Within r2SCAN meta-GGA, Pd12CuAu3 in P4/mmm, no. 123 is found to have a magnetic moment of 0.15 Bohr magnetons per atom. Within r2SCAN meta-GGA, Mg3Pt2Ag in P4/mmm, no. 123 is found to have an electronic density of states N(EF) with SO coupling of 0.25 per eV per atom. LaY6Pd3 in Cmc2_1, no. 36 was studied in r2SCAN meta-GGA, where its average QTAIM atomic volume of La equals 32.1 Å^3, its average QTAIM atomic volume of Y equals 21.9 Å^3 and its average QTAIM atomic volume of Pd equals 37.9 Å^3. Within r2SCAN + spin-orbit coupling, RbAuBrCl2 in C2/m is found to have an energy separation of the spin-split valence bands of 0.00 meV, a spin-splitting parameter α of the valence band of 0.00 eV Å, a conduction-band spin splitting Δc of 0.00 meV and a spin-splitting coefficient αCB of 0.00 eV Å. Pd2Pt8In in C2/m was studied in r2SCAN meta-GGA, where its ρλ along the worst axis equals 14.1 ×10⁻¹⁶ Ω m². Within r2SCAN+rVV10, BaMgBiH in P3m1, no. 156 is found to have an electron occupation of the 1s subshell per hydrogen atom of 1.6 and a centroid of the occupied H 1s PDOS (E_VBM = 0) of -3.01 eV. Within r2SCAN+rVV10, C12H12Eu2O16 in P-1 is found to have a fractional change in magnetic moment per fractional change in volume of 0.09 and a bulk modulus B of 25.1 GPa. Within r2SCAN meta-GGA, ZrZn2In in P4/mmm, no. 123 is found to have a calculated band-gap energy of 0.00 eV. As measured, NaIO4 (I41/a) has a refractive index of 1.743 (powder, at 589 nm, along c, grain immersion in white light). Within r2SCAN shifted to the HSE06 gap, scheelite-type NaIO4 is found to have a long-wavelength refractive index of 1.81, an electronic contribution to the dielectric constant of 3.28, a RI at 589 nm of 1.85, a long-wavelength refractive-index anisotropy of 0.028, a birefringence at a wavelength of 589 nm of 0.028 and a νd of 26. Within r2SCAN shifted to the HSE06 gap + spin-orbit coupling, Ag3BiTe3 in R-3, no. 148 is found to have a calculated blueshift of the absorption onset from the bandgap of 0.12 eV, an E_onset (direct absorption, α = 10/μm) of 1.00 eV, a direct optical absorption coefficient α at λ = 589 nm of 54 per μm and an ideal solar cell efficiency η (thickness L = 0.5 μm, direct absorption) of 25.2 %. Zr2NiP in P21/m was studied in r2SCAN meta-GGA, where its L* equals 71, its a* equals 4, its CIE b* equals -2 and its C*ab equals 5. Within r2SCAN meta-GGA, Yb3InC in Pm-3m, no. 221 is found to have a dNN(Yb–C) of 2.44 angstrom and a dNN(Yb–In) of 3.46 angstrom.